## B2 ruthenium aluminide
r2SCAN+rVV10 results
volume: 13.2 Å³/atom
expt.: volume 13.39 Å³/atom (diffraction)

## 2H-tin disulfide
GW (G0W0 from PBE) results
computed band gap: 2.10 eV
expt.: band gap 2.2 eV (CdI2 type, berndtite)

## cubic RuGa [Pm3̄m], using the RuSi cell parameters
r²SCAN results
density of states within about 0.2 eV of the Fermi level: 0.760 states/eV per atom
mean Fermi velocity: 5.428 10⁵ m/s
shear modulus (Hill average): 144.4 GPa
Young's modulus (Hill average): 379.4 GPa
elastic constant C11: 480.3 GPa
elastic constant C12: 269.9 GPa

## trigonal yttrium scandate [P3m1]
GGA-PBEsol results
volume: 12.1 Å³/atom

## ZrSnSe₄, 2D form, +0.5% in-plane uniaxial strain perpendicular to the shortest lattice vector
PET-OMat-S (machine-learned potential) results
energy relative to the unstrained cell: 0.143 meV/atom
uniaxial stress, positive in tension: 0.220 N/m

## MoS2, sheet, +0.75% uniaxial strain along a shortest lattice vector
PW91 results
ionization energy: 5.98 eV

## spinel NiFeAlO₄ [Imma]
r²SCAN results
net moment: 0.43 μB/atom
expt.: NiFeAlO4 (spinel, Fd-3m): saturation moment per atom 0.06 μB (0 K, quenched from 1623 K)

## MoVS2Te2 [P-6m2]
PBE+D3(BJ) results
net moment: 0.16 μB/atom

## AgAlSSe [Cc], +0.75% biaxial strain in the (010) plane
GGA-PBE results
lattice constant a: 8.379 Å
lattice constant b: 8.272 Å
lattice constant c: 6.802 Å
density: 4.336 g/cm³
mean distance to the nearest neighbour: 2.391 Å
shortest distance from Ag to its first shell of neighbours: 2.564 Å

## wurtzite AlAs [P63mc], +4.5% shear strain between [0001] and [11-20]
GW (G0W0 from PBEsol) results
computed smallest direct gap: 2.429 eV
expt.: unstrained AlAs (zincblende, F-43m): smallest direct gap 3.0 eV

## tsumoite (bismuth monotelluride), (0001)-plane biaxial strain: +1.6%
PBE+D3(BJ) results
energy relative to the unstrained cell: 3.298 meV/atom
mean in-plane stress, positive in tension: 0.972 GPa

## half-Heusler yttrium platinum antimonide, (001)-plane biaxial strain: +2%
HSE results
computed smallest direct gap: 0.688 eV
expt.: unstrained YPtSb (F-43m): band gap 0.16 eV (high-temperature resistivity)

## wurtzite gallium arsenide
Tersoff (force field) results
volume: 22.6 Å³/atom
expt.: GaAs (F-43m): volume 22.59 Å³/atom (diffraction)

## ScVTe₁₀, 2D form, isotropic in-plane strain of -0.8%
GGA-PBE results
mean distance to the nearest neighbour: 2.848 Å
height between the outermost atoms: 5.356 Å
shortest distance from V to its first shell of neighbours: 2.824 Å
longest distance from V to its first shell of neighbours: 2.849 Å

## monoclinic LiBiI₄ [C2/m]
r2SCAN+D3(BJ) results
computed band gap: 2.30 eV

## cubic MgLa₂S₄ [Fd3̄m], pressure: 3 GPa
GGA-PBEsol results
mean electronic relative permittivity: 5.670
long-wavelength refractive index (mean over directions): 2.381
birefringence (extraordinary less ordinary index): 0.000